First-principles data

crystal & symmetry & system & theory & remark & result & measured \\
\hline
GeO$_{2}$ & I4$_{1}$/amd & - & DFT-LDA & without LO-TO splitting & maximum zone-center phonon frequency (no LO-TO splitting) 814 cm^-1 & GeO2 (rutile-type, P42/mnm): highest zone-centre phonon 873 cm⁻¹ (300 K, micro-Raman spectroscopy) \\
Al4BAs3Sb2 & Cm & on the lattice of Ga4BAs3Sb2 & GW (G0W0@HSE06) & - & theoretical band gap 1.51 eV & - \\
Mo3Ge & P4/mmm & - & optPBE-vdW & - & average volume per atom 15.6 Å³/atom & - \\
LuZr2N3 & P-3m1 & - & PET-OMat-S (machine-learned potential) & without LO-TO splitting & maximum zone-center phonon frequency (no LO-TO splitting) 529 cm^-1 & - \\
ordered Mg$_{0.2}$Cd$_{0.8}$Se & R3m & -1.2% biaxial strain in the (0001) plane & HISS & - & average volume per atom 27.6 Å³/atom & - \\
BeZn$_{3}$Te$_{4}$ & P$\bar{4}$3m & +3% biaxial strain in the (001) plane & r2SCAN+rVV10+SOC & - & theoretical smallest valence-to-conduction band gap at the same k-point 1.754 eV & - \\
Co$_{2}$RhAl & P4/mmm & - & r2SCAN+SOC & - & magnetization M 0.96 Bohr magnetons per atom & - \\
BaOsRuO$_{6}$ & P312 & - & r²SCAN & doubtful & max. atomic spin moment m$_{s}$ 1.429 μB & - \\